DFT-r2SCAN run on Ba2Au [#164], Cd substitutional on Au (CdAu), 1/9 substitution finished: electronic DOS in a window of about ±0.4 eV centered on the Fermi energy = 0.872 states/eV per atom
DFT-HSE06 run on Ba3NbFe2O9 [P-3m1], Co substituting for Fe, 1 in 4 finished: electronic DOS in a window of about ±0.4 eV centered on the Fermi energy = 0.079 states/eV per atom, spin polarization near the Fermi level = 99.48 %, total spin moment per cell = 17 μB, largest on-site spin moment = 3.958 μB
r2SCAN+rVV10 run on NbVFe2 [#123], W substitutional on vanadium (W_V), 1/8 substitution (remark: doubtful) finished: electronic DOS in a window of about ±0.4 eV centered on the Fermi energy = 0.820 states/eV per atom, spin polarization near the Fermi level = 21.91 %, total spin moment per cell = 19.32 μB, largest on-site spin moment = 2.233 μB
optB88-vdW run on Ba2FeNbO6 [#123], neutral Fe-site vacancy (VFe), supercell of 40 atoms (remark: not the ground state) finished: electronic DOS in a window of about ±0.4 eV centered on the Fermi energy = 0.123 states/eV per atom, spin polarization near the Fermi level = -24.71 %, total spin moment per cell = 10.1 μB, largest on-site spin moment = 2.847 μB
DFT-HSE06 run on Sr2Au3Ga [#25], neutral Au-site vacancy (VAu) (next to 1 Au and 2 Ga), supercell of 24 atoms finished: electronic DOS in a window of about ±0.4 eV centered on the Fermi energy = 0.443 states/eV per atom
AM05 run on HfNi2Si2 [#139], Ge substitutional on Si (GeSi), 1/18 substitution finished: electronic DOS in a window of about ±0.4 eV centered on the Fermi energy = 0.536 states/eV per atom
r2SCAN+rVV10 run on Cr3N [#149] finished: electronic DOS in a window of about ±0.4 eV centered on the Fermi energy = 0.956 states/eV per atom
DFT-r2SCAN run on Y4Rh3Pd [#123], Ir substitutional on Rh (IrRh) (site 3 of 3), 1/12 substitution finished: electronic DOS in a window of about ±0.4 eV centered on the Fermi energy = 0.484 states/eV per atom
DFT-PBEsol run on ZrTaC2 [C2/m], neutral C interstitial, 32-atom cell finished: electronic DOS in a window of about ±0.4 eV centered on the Fermi energy = 0.254 states/eV per atom
DFT-PBEsol run on Fe5NiAl6 [#65] finished: electronic DOS in a window of about ±0.4 eV centered on the Fermi energy = 0.961 states/eV per atom, spin polarization near the Fermi level = -44.93 %, Voigt–Reuss–Hill shear modulus = 109.2 GPa, Hill Young's modulus E_H = 274.4 GPa, largest on-site spin moment = 0.776 μB, Hill-averaged Poisson ratio = 0.257
BEEF-vdW run on Sb2AsS2 [#12], Al substitutional on S (AlS) (3-fold site), with 8.33% aluminum finished: electronic DOS in a window of about ±0.4 eV centered on the Fermi energy = 0.194 states/eV per atom
DFT-PBEsol run on kusachiite (Bi2CuO4) (remark: not the ground state; doubtful: the moment doesn't fit the electron count, so bands are partly filled on this k-mesh) finished: electronic DOS in a window of about ±0.4 eV centered on the Fermi energy = 0.167 states/eV per atom, spin polarization near the Fermi level = 46.69 %, largest on-site spin moment = 0.530 μB; vs measured: ordered moment 0.85 μB (for Cu, by neutron diffraction)
r2SCAN+D3(BJ)+SOC run on Hf2ZrIr9 [#123] finished: electronic DOS in a window of about ±0.4 eV centered on the Fermi energy = 0.696 states/eV per atom
DFT-PBEsol run on VCo3Se4 [#215], As substitutional on Se (As_Se), with 25% arsenic finished: electronic DOS in a window of about ±0.4 eV centered on the Fermi energy = 0.935 states/eV per atom
DFT-HSE06 run on CaPd2Ag4 [#139], neutral Pd antisite on the Ag site (PdAg), supercell of 28 atoms finished: electronic DOS in a window of about ±0.4 eV centered on the Fermi energy = 0.258 states/eV per atom
DFT (LDA) run on Zr2PdSb3 [P-4m2] finished: electronic DOS in a window of about ±0.4 eV centered on the Fermi energy = 0.553 states/eV per atom
DFT-PBEsol run on Hf5ZrAl2C2 [Amm2] finished: electronic DOS in a window of about ±0.4 eV centered on the Fermi energy = 0.605 states/eV per atom, mixing enthalpy with respect to Cmcm Zr3AlC and Cmcm Hf3AlC = 0.076 meV per atom
GAM run on Ca2Pd3Al4Ge [#115], Y substitutional on Ca (YCa), 1/8 substitution finished: electronic DOS in a window of about ±0.4 eV centered on the Fermi energy = 0.452 states/eV per atom
DFT-PBEsol run on Mg4IrPdGe2 [#187], neutral Pd-site vacancy (VPd), supercell of 32 atoms finished: electronic DOS in a window of about ±0.4 eV centered on the Fermi energy = 0.234 states/eV per atom
TPSS run on Fe5Co4Ni [P4/m] finished: electronic DOS in a window of about ±0.4 eV centered on the Fermi energy = 0.867 states/eV per atom, spin polarization near the Fermi level = -65.64 %, largest on-site spin moment = 2.734 μB
mBEEF run on LaAg8Te6 [#148], Au substitutional on Ag (AuAg) (7-fold site), 1/16 substitution finished: electronic DOS in a window of about ±0.4 eV centered on the Fermi energy = 0.396 states/eV per atom
r2SCAN+SOC run on SrY4Se5 [R-3m], neutral Y vacancy (site 1 of 2), 30-atom cell finished: electronic DOS in a window of about ±0.4 eV centered on the Fermi energy = 0.341 states/eV per atom
DFT-r2SCAN run on MgTi2Pd4Zn [#166], neutral Pd antisite on the Mg site (PdMg), supercell of 32 atoms finished: electronic DOS in a window of about ±0.4 eV centered on the Fermi energy = 0.789 states/eV per atom
DFT-PBEsol run on Ta5B2Si [#69] finished: electronic DOS in a window of about ±0.4 eV centered on the Fermi energy = 0.342 states/eV per atom
TASK run on Hf3WAl8 [R3m], Pb substituting for Al (site 2 of 4), 1 in 32 finished: electronic DOS in a window of about ±0.4 eV centered on the Fermi energy = 0.438 states/eV per atom
DFT-r2SCAN run on Mg2Sc2Cu [#139] (remark: doubtful: the average over energy may be far from the value at the Fermi level itself, and can even change the other way) finished: electronic DOS in a window of about ±0.4 eV centered on the Fermi energy = 0.759 states/eV per atom
rVV10 run on SrPt3Ga4 [#123] finished: electronic DOS in a window of about ±0.4 eV centered on the Fermi energy = 0.438 states/eV per atom
DFT-PBEsol run on Pt5Ag3 [#65], neutral Pt-site vacancy (VPt) (site 3 of 3), supercell of 32 atoms finished: electronic DOS in a window of about ±0.4 eV centered on the Fermi energy = 0.847 states/eV per atom
DFT-r2SCAN run on HfZr3N4 [#12], C substitutional on N (CN) (next to 1 Hf and 5 Zr), with 12.5% carbon finished: electronic DOS in a window of about ±0.4 eV centered on the Fermi energy = 0.286 states/eV per atom
DFT-r2SCAN run on CoPd2Sb8 [#2] finished: electronic DOS in a window of about ±0.4 eV centered on the Fermi energy = 0.400 states/eV per atom
DFT-r2SCAN run on Pd3Au2AgSn6 [#12], Ga substitutional on Sn (GaSn) (next to 2 Ag, 1 Au and 3 Pd), 1/18 substitution finished: electronic DOS in a window of about ±0.4 eV centered on the Fermi energy = 0.334 states/eV per atom
optB88-vdW run on LaRh6Ge4 [P-6m2], Si substituting for Ge (9-fold site), 8.33% Si finished: electronic DOS in a window of about ±0.4 eV centered on the Fermi energy = 0.417 states/eV per atom